r²SCAN predicts that CuAu-ordered AlGaN2 (space group P-4m2) has a calculated largest E_g near the Fermi energy of 3.352 eV and a calculated gap between the highest occupied and lowest unoccupied levels of 3.352 eV.
AM05 predicts that the point defect N_{O} in Cd2ZrO4 (space group I41/amd, No. 141) (site fraction 1/16) has a calculated largest E_g near the Fermi energy of 1.393 eV and a calculated gap between the highest occupied and lowest unoccupied levels of 0.000 eV.
In experiments on undoped SiO2 (phase not stated), the band gap is 9.0 eV (indirect). GGA-PBE gives the point defect Ge_{Si} in SiO2 (space group Fddd, No. 70) (site fraction 1/12) a calculated largest E_g near the Fermi energy of 5.247 eV and a calculated gap between the highest occupied and lowest unoccupied levels of 5.247 eV.
Experimentally, Ba0.5Sr0.5TiO3 (alloy, Pm-3m) has an optical gap of 3.96 eV (film). GGA-PBEsol gives BaSrTi2O6 (space group Amm2, No. 38) a calculated largest E_g near the Fermi energy of 1.829 eV and a calculated gap between the highest occupied and lowest unoccupied levels of 1.829 eV.
GGA-PBEsol predicts that Ti substituting for Ta (site 2 of 2) in YLuTa2O8 (space group P2) (1 in 4) has a calculated largest E_g near the Fermi energy of 3.596 eV and a calculated gap between the highest occupied and lowest unoccupied levels of 0.000 eV.
As measured, undoped Bi2Se2Te (alloy, R-3m) has a band gap of 0.25 eV (ARPES at 10-80 K). PBE+D3(BJ) predicts that the point defect Ge_{Bi} in tetradymite-type Bi2Se2Te (site fraction 1/14) has a calculated largest E_g near the Fermi energy of 0.534 eV and a calculated gap between the highest occupied and lowest unoccupied levels of 0.000 eV.
HSE06+D3(BJ) predicts that the point defect P_{S} (site 3 of 8) in ordered Cd0.125Zn0.875S (space group P3m1, No. 156) (with 12.5% phosphorus) (remark: doubtful) has a calculated largest E_g near the Fermi energy of 1.770 eV, a total spin magnetic moment of the cell of 0.000 μB and a max. atomic spin moment m_s of 0.000 μB.
HSE06@PBE predicts that GeSi6 (space group Cm, No. 8) (remark: doubtful: the k-points may have missed a band edge, or a crossing of bands) has a calculated largest E_g near the Fermi energy of 1.156 eV and a calculated gap between the highest occupied and lowest unoccupied levels of 1.156 eV.
In the lab, undoped GaN (P63mc) shows a band gap of 3.36 eV (300 K, direct). r²SCAN gives the point defect As_{N} in GaN (site fraction 1/18) a calculated largest E_g near the Fermi energy of 1.747 eV and a calculated gap between the highest occupied and lowest unoccupied levels of 1.747 eV.
PBEsol0 predicts that the point defect Ag_{Mn} in MnZnS2 (space group P3m1, No. 156) (site fraction 1/9) (remark: not the ground state) has a calculated largest E_g near the Fermi energy of 1.836 eV, a total spin magnetic moment of the cell of 39 μB and a max. atomic spin moment m_s of 4.433 μB.
Experimentally, Hf0.5Ti0.5O2 (orthorhombic, Pbcn) has an optical gap of 3.42 eV (nanostructure, nanocrystalline sputtered film, allowed indirect transition, optical transmission). GGA-PBE predicts that the point defect Sn_{Ti} in ordered Hf0.5Ti0.5O2 (space group I41md, No. 109) (site fraction 1/6) has a calculated largest E_g near the Fermi energy of 2.334 eV and a calculated gap between the highest occupied and lowest unoccupied levels of 2.334 eV.
r2SCAN0 gives PbGeO4 (space group Cmmm, No. 65) (remark: doubtful: the step to a band edge, which was taken from another method's bands, may not hold here) a calculated largest E_g near the Fermi energy of 0.969 eV and a calculated gap between the highest occupied and lowest unoccupied levels of 0.969 eV.